First-principles data

[r2SCAN+rVV10] CaSn3 (space group Pm-3m), (211) surface: surface formation energy = 0.69 J m⁻²
[r2SCAN+rVV10] PbZn4Sn3O12 (space group P1): magnetic moment per atom = 0.00 μB per atom
[PBE] Cs2Ni3Sn5 (space group R-3m): formation enthalpy = -0.22 eV/atom
[r2SCAN] LaRuGe (space group P4/nmm): V/N = 22.2 Å^3/atom
[r2SCAN+rVV10] LuPtTe (space group P4/nmm): theoretical density = 11.96 g/cm^3, energy above the convex hull of competing phases = 200 meV/atom, cohesive energy = 5.57 eV/atom, Fermi-level density of states = 0.29 per eV per atom
[LDA] PbTiO3 (space group P4mm): V/N = 12.1 Å^3/atom [expt.: volume = 12.62 Å³/atom (298 K, diffraction)]
[our DFT code (PBE)] (111) surface of rhodium at 100 Pa and 250 °C (remark: counted from water less hydrogen): energy of O* = 0.68 eV
[our DFT code (PBE)] Al Σ5(310) with Co and Ni: grain boundary formation energy = -0.040 J m⁻², energy of segregation = -0.424 eV per solute, GB expansion δz = 1.03 angstrom
[our DFT code (PBEsol)] SiO2: α-quartz with 1 N, 2 Na and 2 H added, and 1 O removed, in charge state +1, structure 9bc798: relative energy (starting structure = 0) = -0.05 eV
[VASP (PBE)] CN/F/P-terminated 3C-SiC(111) (C face, θ = 1/3 each) (remark: counted from the hydrogen-terminated face): induced surface stress = -4.82 N/m
[r2SCAN+rVV10] CdZn4Cl10 (space group C2/m): position of the hole polaron level relative to the valence band edge = 2.37 eV, EST (hole) = 0.81 eV, hole hopping activation energy Ea = 0.12 eV
[our DFT code (r2SCAN)] 4H-SiC grown at T = 1200 °C with anion share 1 and doped with Al to 10^15.4 cm^-3: log10 of the free hole concentration p in cm⁻³ = 15.38, log10 of the solid solubility limit in atoms/cm³ = 19.35, μ − μ_sat = -1.80 eV
[r2SCAN+rVV10] Rb3SbTe4 (space group P1): theoretical density = 4.54 g/cm^3, cohesive energy = 2.70 eV/atom
[r2SCAN] Y3Pd2 (space group R-3): calculated VBM–CBM gap = 0.00 eV
[HSE06] Ca2MgAs2 (space group Cmc21): calculated minimum vertical gap between the valence and conduction bands = 2.16 eV
[PBE] Σ = 5 (210) CSL boundary in Cu with B and Nb segregants: ideal work of separation = 2.98 J m⁻², embrittling potency = -0.589 eV per solute, segregation energy of the most weakly bound segregant = -2.06 eV, GB expansion δz = 0.951 angstrom